DFT results

MACE-MPA-0 (machine-learned potential) gives Y3LuO6 [Cm] a transverse acoustic velocity v_T in polycrystalline form of 2.542 km/s and a Debye temperature from elastic constants of 357.6 K.
r2SCAN+rVV10 predicts that a neutral Lu vacancy in LuYAl2O6 [Imm2] (40-atom cell) has a total spin moment per cell of 3 μ_B and a maximum local spin moment of 0.604 μ_B.
r2SCAN gives Ti2CN [Cmmm] a cell length a of 6.069 Å, a b-axis length of 12.14 Å and a c-axis lattice parameter of 4.269 Å.
SevenNet-l3i5 (machine-learned potential) predicts that TaNbCN(11-20) [R3m] (7.8 Å thin film) has a surface energy of 2.24 J/m^2.
PBE gives a neutral B vacancy in cubic BAs [F-43m] (54-atom cell) an average nearest-neighbor outward relaxation at the defect site of -0.028 Å and a max. displacement of host atoms of 0.028 Å.
revPBE+D3(BJ) gives ordered InTe0.5Se0.25S0.25 [Pm] an average electron effective mass of 0.12 m₀.
Measurements on YNbO4 (C2/c) find an optical gap of 4.4 eV (at an unstated temperature, from Tauc plots of transmittance, on a single crystal). mBJ predicts that Va_{O}^{0} (next to 2 Nb, 4 O and 2 Y) in yttrium niobate [P2_1] (cell size N_atoms = 24) has a calculated largest eigenvalue gap in the neighborhood of the Fermi level of 2.800 eV and a calculated occupied-unoccupied gap of 0.647 eV.
LDA gives TaMn2Al(110) [Fm-3m] (8.4 Å thin film) a workfunction of 4.90 eV.
PBE+D3(BJ) gives Hf_{Zr} in ZrSn2S4Se2 [P3m1] (1 in every 4 substituted) a cell length a of 3.703 Å, a c-axis lattice parameter of 17.61 Å, an average distance from the impurity site to the 6 nearest atoms of 2.607 Å and a volume change per atom of -0.030 %.
HSE06 predicts that the (110) surface of Pb4SSe3 [P4/mmm] (12.1 Å film) (remark: doubtful: the k-points may have missed a band edge, or a crossing of bands) has a calculated E_g (direct) of 1.605 eV.
LDA gives Ga4Al2P3Sb3 [Cm] a formation energy from the elements of -0.27 eV atom⁻¹.
r2SCAN gives As substituting for Sb in ZrTiAl2Sb2 [F222] (8.33% As) an electronic DOS in a window of about ±0.4 eV centered on the Fermi energy of 0.422 states/eV per atom.
PBEsol gives N_{O} (next to 1 Hf, 1 Ti and 1 Zr) in ordered Hf0.5Zr0.25Ti0.25O2 [C222] (1 in every 32 substituted) a total spin moment per cell of 1 μ_B and a maximum local spin moment of 0.532 μ_B.
PBE predicts that titanium monosilicide(010) [Cmmm] (10.3 Å thin film) (remark: doubtful: it includes the strain energy of another functional's geometry) has a surface energy of 1.12 J/m^2.
Experimentally, Mg0.5Zn0.5O (alloy) has a band gap of 4.5 eV (film). PBEsol+D3(BJ) predicts that Mg_{Zn}^{0} in ordered Mg0.5Zn0.5O [R-3m] (cell size N_atoms = 64) has a calculated largest eigenvalue gap in the neighborhood of the Fermi level of 2.635 eV and a calculated occupied-unoccupied gap of 2.635 eV.
PBE+D3(BJ) predicts that a 2D form of ZrSnS4 [C2/m] (2-layer) has an ionization energy of 6.52 eV.
PBEsol predicts that Hf3Zr2N5 [Immm] has an atomic volume of 11.5 Å3/atom.
r2SCAN predicts that ordered GaAlSi0.25Ge0.75O5 [P1] has an average electron effective mass of 0.38 m₀.
Stillinger-Weber (force field) predicts that Cd3SeTe2 [P3m1] has an atomic volume of 31.8 Å3/atom.
PBEsol predicts that ordered Si0.5Ge2.5N4 [I-4] has a bulk modulus B_0 of 203 GPa.
As measured, bulk ZnSnO3 (R-3) has an optical gap of 3.7 eV (at an unstated temperature, by optical absorption). HSE06@PBE gives the (001) surface of ZnSnO3 [C2/m] (12.0 Å film) a calculated E_g (direct) of 2.987 eV.
PBEsol predicts that the (10-10) surface of HfNbC2 [R-3m] (3.7 Å film) has an average distance from each atom to its closest neighbor of 2.114 Å, a vertical distance between the film's topmost and bottommost nuclei of 2.390 Å and a shortest nearest-neighbor distance of 2.047 Å.
r2SCAN gives WSiGe(010) [Cmmm] (11.9 Å thin film) an electronic DOS in a window of about ±0.2 eV centered on the Fermi energy of 0.354 states/eV per atom.
PBE gives the (110) surface of Pb2SSe [P4/mmm] (9.2 Å film) an average distance from each atom to its closest neighbor of 2.948 Å, a vertical distance between the film's topmost and bottommost nuclei of 6.080 Å and a shortest nearest-neighbor distance of 2.858 Å.
PBEsol gives Va_{In}^{0} in indium(III) nitride (cell size N_atoms = 36) (remark: doubtful) a maximum local spin moment of 0.450 μ_B.
PBEsol gives SnSi5 [Pm] a formation energy from the elements of 0.09 eV atom⁻¹.
In experiments on InCuO2 (R-3m), the volume is 13.60 Å³/atom (diffraction). PBE+U predicts that delafossite InCuO2 [R-3m] has an atomic volume of 14.5 Å3/atom.
PBEsol gives gamma-titanium aluminide(101) [P4/mmm] (9.2 Å thin film) a surface energy of 1.90 J/m^2.
SevenNet-l3i5 (machine-learned potential) predicts that O_{i}^{0} in Na3Ag3O2I2 [P-4m2] (30-atom simulation cell, with respect to the elemental phases) has a formation energy E_f of -0.10 eV.
Experiment gives PbSe (Fm-3m) a volume of 28.67 Å³/atom (298 K, diffraction). LDA predicts that rock-salt lead(II) selenide has an atomic volume of 27.0 Å3/atom.
PBEsol gives the (001) surface of Mg4Ni3 [C2/m] (10.7 Å film) a surface energy of 0.95 J/m^2.
PET-MAD-S 1.6 (machine-learned potential) gives As_{Sb} in indium(III) antimonide (1 in every 16 substituted) a substitution energy E_sub of -0.15 eV.